First-principles data

Formula & Symmetry & Case & measured & Method & Remark & Result \\
\hline
L12 Pd$_3$La & Pm$\bar{3}$m, #221 & under biaxial strain of -3.6% in the (001) plane & - & PBEsol & - & electrical resistivity at 300 K 8 micro-ohm cm \\
AgCl & P63mc & - & AgCl (Fm-3m): volume = 21.33 Å³/atom (diffraction) & WC & - & V/N 26 Å^3/atom \\
rhombohedral AlLaO$_3$ & - & P = 9 GPa & AlLaO3 (R-3c) at ambient pressure: C13 = 93 GPa (Brillouin scattering and ultrasound), C33 = 411 GPa (Brillouin scattering and ultrasound) & PBEsol & - & elastic modulus C$_{13}$ 127.7 GPa; elastic modulus C$_{33}$ 471.2 GPa \\
WMoC & P3m1 & - & - & PET-OMat-S (machine-learned potential) & - & Voigt–Reuss–Hill shear modulus 139.4 GPa; VRH Young's modulus 358.5 GPa; elastic modulus C$_{11}$ 465.1 GPa; elastic modulus C$_{12}$ 148.3 GPa; elastic modulus C$_{13}$ 199.6 GPa; elastic modulus C$_{33}$ 494.0 GPa \\
rock-salt ZnSe & - & - & - & optB88-vdW & doubtful & electronic density of states near the Fermi level (within about 0.2 eV) 0.241 states/eV per atom \\
wurtzite SiGe & - & under biaxial strain of -2.4% in the (0001) plane & - & PBE & - & electron effective mass m* 0.26 m₀ \\
Nb$_3$Ta & P4/mmm, #123 & constrained to the TaMo$_3$ lattice & - & PBE & - & electronic density of states near the Fermi level (within about 0.2 eV) 1.294 states/eV per atom; mean magnitude of the group velocity on the Fermi surface 5.218 10⁵ m/s \\
CoAs & P63/mmc & - & - & PBE & - & electronic density of states near the Fermi level (within about 0.2 eV) 0.610 states/eV per atom; mean magnitude of the group velocity on the Fermi surface 4.812 10⁵ m/s \\
FeNbAs & F$\bar{4}$3m, #216 & - & - & LDA & - & bulk modulus B 219 GPa \\
α-Sn & - & - & a = 6.49 Å (293 K, semiconducting tin), density = 5.769 g/cm³ (gray, cubic, 298 K) & PBEsol & - & a-axis lattice constant 6.536 Å; theoretical density 5.649 g/cc; avg. NN distance r$_{NN}$ 2.830 Å; average distance between Sn and its 4 nearest neighbours 2.830 Å \\
MoSi$_3$C$_4$ & P3m1, #156 & - & - & PET-OMAD-S (machine-learned potential) & - & V/N 11 Å^3/atom \\
half-Heusler NiHfSi & - & P = 8 GPa & - & PBE & without LO-TO splitting & highest optical phonon frequency at Γ 320 cm⁻¹ \\
AlAg & P6$_3$/mmc, #194 & - & - & PBE & - & electronic density of states near the Fermi level (within about 0.2 eV) 0.289 states/eV per atom; mean magnitude of the group velocity on the Fermi surface 9.589 10⁵ m/s \\
tetragonal MoSrO$_4$ & - & - & highest zone-centre phonon = 888 cm⁻¹ (spontaneous Raman) & PBEsol & without LO-TO splitting & highest optical phonon frequency at Γ 881 cm⁻¹ \\
TiPbSe$_3$ & P4mm, #99 & - & - & LDA & - & electronic density of states near the Fermi level (within about 0.2 eV) 0.143 states/eV per atom \\
B2 AlRu & - & - & a = 2.992 Å (diffraction), density = 7.95 g/cm³ (B2) & PBEsol & - & a-axis lattice constant 2.976 Å; theoretical density 8.068 g/cc; avg. NN distance r$_{NN}$ 2.577 Å; shortest Al–neighbor distance in the first coordination shell 2.577 Å; maximum distance from Al to its first-shell neighbors 2.577 Å \\
ZrHfCN & P3m1, #156 & - & - & MACE-MPA-0 (machine-learned potential) & without LO-TO splitting & highest optical phonon frequency at Γ 628 cm⁻¹ \\
ZrTaC$_2$ & P4/mmm, #123 & - & - & PBEsol & - & theoretical density 10.48 g/cc; avg. NN distance r$_{NN}$ 2.268 Å; a-axis lattice constant 3.216 Å; c 4.536 Å; ⟨d⟩ from the Zr site to its 6 NNs 2.272 Å \\
WZrC$_2$ & P$\bar{6}$m2, #187 & - & - & PET-OMAD-S (machine-learned potential) & - & V/N 11 Å^3/atom \\
ZnMg$_3$S$_4$ & P$\bar{4}$3m, #215 & - & - & PET-MAD-S 1.6 (machine-learned potential) & - & directionally averaged lattice thermal conductivity κ$_L$ at 300 K 20.70 W/(m·K); direction-averaged lattice contribution to the thermal conductivity at 300 K with every element isotopically pure 22.02 W/(m·K) \\
AuAgMg$_2$ & P4/mmm, #123 & - & - & PBE & - & electronic density of states near the Fermi level (within about 0.4 eV) 0.297 states/eV per atom \\
Hf3ZrN4 & P-6m2 & - & - & PET-OMAD-S (machine-learned potential) & - & ΔE$_f$ -1.9 eV atom⁻¹ \\
C15 CaPd2 & Fd-3m & - & - & revPBE & - & electronic density of states near the Fermi level (within about 0.2 eV) 0.560 states/eV per atom \\
rock-salt NbC & Fm$\bar{3}$m, #225 & ε_[110] = +1.2%, uniaxial & - & r2SCAN & - & electronic density of states near the Fermi level (within about 0.2 eV) 0.358 states/eV per atom; mean magnitude of the group velocity on the Fermi surface 8.314 10⁵ m/s; ħω_p (directional average) 7.625 eV; orientationally averaged ρλ figure of merit 7.180 10⁻¹⁶ Ω m²; elastic strain energy 2.476 meV per atom; uniaxial stress σ (positive in tension) 5.862 GPa \\